Simulation summary

Measurements on LiAsSe2 (Cc) find a band gap of 1.11 eV (powder). We ran GW (G0W0@PBEsol) on LiAsSe2 [C2/m] (started as C2/m) (remark: doubtful: the step to a band edge, which was taken from another method's bands, may not hold here) and found that its calculated minimum direct band gap is 0.225 eV.
When monoclinic CuSbS$_2$O$_8$ [Pm] is calculated with GW (G0W0@PBE), the calculated minimum direct band gap is 1.571 eV.
When Ti3Pt3Ge2Si [P3m1] (-0.5% biaxial strain in the (0001) plane) is calculated with DFT-PBEsol, the calculated minimum direct band gap is 1.356 eV.
We ran PBE0@PBE on trigonal AlBN$_2$ [P3m1] and found that its calculated minimum direct band gap is 7.189 eV.
We ran DFT-PBE on LaY2ScO6 [R3] (+2% uniaxial strain along [11-20]) and found that its calculated minimum direct band gap is 4.351 eV.
As measured, unstrained Cd0.5Zn0.5Se (alloy, F-43m) has a band gap of 2.1 eV (experimental value quoted from Adachi's 2009 compilation). When trigonal ordered Cd$_{0.5}$Zn$_{0.5}$Se [P3m1] ((0001) plane strained biaxially by +1%, remaining dimensions unchanged) is calculated with B3PW91, the calculated minimum direct band gap is 1.880 eV.
When monoclinic K$_2$S$_2$O$_4$ClF [Pm] (under uniaxial strain of -2% in the [100] direction) is calculated with DFT-PBEsol, the calculated minimum direct band gap is 1.746 eV.
We ran WC on tetragonal KCsBrI [P4mm] ((100) plane strained biaxially by +2%, remaining dimensions unchanged) and found that its calculated minimum direct band gap is 4.004 eV.